First-principles data

- HgCd2SSe2 (space group Imm2): HISS+SOC computed band gap Eg 1.36 eV
- Ga₄C₃ (space group R3̄m), with the lattice vectors of Al₄C₃: SCAN computed band gap Eg 0.90 eV
- uranium diantimonide (space group P4/nmm): vdW-DF-cx+SOC density of states within about 0.4 eV of the Fermi energy 1.738 states/eV per atom
- Sr₃CaAu₆Ag₂ (space group F222): CHGNet 0.3.0 (machine-learned potential) atomic volume 25.5 Å3/atom
- ReFeCoGe (space group F-43m): WC magnetization M 0.86 μ_B/atom
- NiCuAl (space group Imma), P = 4.5 GPa: r²SCAN-L density of states within about 0.2 eV of the Fermi energy 0.500 states/eV per atom
- Mn₄Co₃Pt (space group P4/mmm): r2SCAN meta-GGA magnetization M 2.14 μ_B/atom
- TaNiCo2 (space group P4/mmm): AM05 density of states within about 0.2 eV of the Fermi energy 0.796 states/eV per atom, average electron speed at the Fermi level 2.153 10⁵ m/s, spin polarization near the Fermi level -29.33 %, largest atomic spin magnetic moment 0.309 Bohr magnetons
- BaSrGa2F10 (space group Imm2): r2SCAN meta-GGA unit cell dimension c 5.888 Å, average nearest-neighbor distance at the 4-coordinate Ga site 1.888 Å
- NaNbTe2 (space group P-6m2): vdW-DF-cx stiffness matrix element C33 89.64 GPa, stiffness matrix element C44 20.03 GPa, Poisson's ratio νH in the Hill approximation 0.271, longitudinal wave speed cL in a polycrystal 3.833 km/s, transverse wave speed cT in a polycrystalline solid 2.148 km/s, ΘD (elastic) 241.3 K
- BaSrLaBiO₆ (space group Cm), with the lattice vectors of BaSrLaTaO₆: HSE06 hybrid DFT computed band gap Eg 3.78 eV
- Pb₂Zn₃HgTe₆ (space group C2/m): vdW-DF-cx density of states within about 0.4 eV of the Fermi energy 0.270 states/eV per atom
- CuGa₄MnSe₈ (space group R3m), with the lattice vectors of CuIn₄MnSe₈: r²SCAN+rVV10 computed band gap Eg 0.00 eV
- ethanedinitrile (space group Pbca), -1% equibiaxial strain in (001): PET-OMat-S+D3(BJ) (machine-learned potential) E(ε) − E(0) 0.167 meV atom⁻¹, mean in-plane stress σ∥ (positive = tensile) -0.134 GPa
- Co3Pt4Cu5 (space group P3m1), on the lattice of Co3Ag4Cu5: DFT (PBEsol) transverse wave speed cT in a polycrystalline solid 2.279 km/s, ΘD (elastic) 323.3 K
- nickel monoxide (space group R3̄m), under uniaxial strain of +1.5% in the [11̄00] direction: PET-OMat-S (machine-learned potential) atomic volume 9.5 Å3/atom [lab value: unstrained NiO (Fm-3m): volume 9.12 Å³/atom (diffraction)]
- CsRbBrI (space group P4/mmm), under uniaxial strain of -2% in the [100] direction: PET-OMAD-S (machine-learned potential) lowest ω_opt(Γ) (< 0 if imaginary) 23.67 1/cm
- VRh₈ (space group I4/mmm), P = 3 GPa: HSE06 hybrid DFT (remark: doubtful: the average over energy may be far from the value at the Fermi level itself, and can even change the other way) density of states within about 0.2 eV of the Fermi energy 0.671 states/eV per atom
- HfTa2S2Se4 (space group P3m1), +1.5% biaxial strain in the (0001) plane: rev-vdW-DF2 density of states within about 0.2 eV of the Fermi energy 0.643 states/eV per atom, E(ε) − E(0) 5.947 meV atom⁻¹, mean in-plane stress σ∥ (positive = tensile) 2.867 GPa
- Ti₃SnO₈ (space group P2), under uniaxial strain of +1.5% in the [100] direction: r²SCANh computed band gap Eg 3.72 eV
- TaPt₂SSe₅ (space group P3m1): rVV10+SOC computed band gap Eg 0.00 eV
- dimorphite (tetraarsenic trisulfide) (space group Pnma), +0.5% equibiaxial strain in (001): rev-vdW-DF2 atomic volume 25.8 Å3/atom [lab value: unstrained As4S3 (Pnma): volume 26.08 Å³/atom (diffraction)]
- CaMg₂P₂ (space group I4/mmm): HSE06 hybrid DFT computed band gap Eg 1.02 eV
- K₂PdS₂ (space group Cmc2₁): r2SCAN meta-GGA electron effective mass m* 0.80 m0
- indium monofluoride (space group Fm3̄m): r2SCAN meta-GGA direction-averaged hole mass mh (harmonic mean) 0.265 m0
- CuCoF₄ (space group Immm): HSE06 hybrid DFT largest atomic spin magnetic moment 2.780 Bohr magnetons
- orthorhombic molybdenum hexafluoride, under uniaxial strain of -0.75% in the [001] direction: M05-2X computed band gap Eg 9.65 eV
- Mn₂FeAl₃ (space group P4/mmm): DFT (PBEsol) density of states within about 0.4 eV of the Fermi energy 0.875 states/eV per atom, largest atomic spin magnetic moment 2.067 Bohr magnetons
- Sn₂Ta₂O₇ (space group C2/m), +3% equibiaxial strain in (001), other strain components zero: HSE06 hybrid DFT computed band gap Eg 2.98 eV
- SiGe₇N₁₆ (space group R3̄): r2SCAN meta-GGA computed band gap Eg 3.15 eV
- CuPTe₃ (space group Cmc2₁), with the lattice vectors of CuAsTe₃: HSE06 hybrid DFT density of states within about 0.2 eV of the Fermi energy 0.180 states/eV per atom
- MnCoNi₁₄ (space group Amm2): MACE-MPA-0 (machine-learned potential) G_VRH 90.17 GPa, VRH Young's modulus 234.9 GPa, Poisson's ratio νH in the Hill approximation 0.302, longitudinal wave speed cL in a polycrystal 6.011 km/s, transverse wave speed cT in a polycrystalline solid 3.199 km/s, ΘD (elastic) 478.2 K